Simulation summary

Cs2HfF6 (#164); r²SCAN; V/N: 19.5 A^3/atom; vs observed: volume 19.65 Å³/atom (diffraction)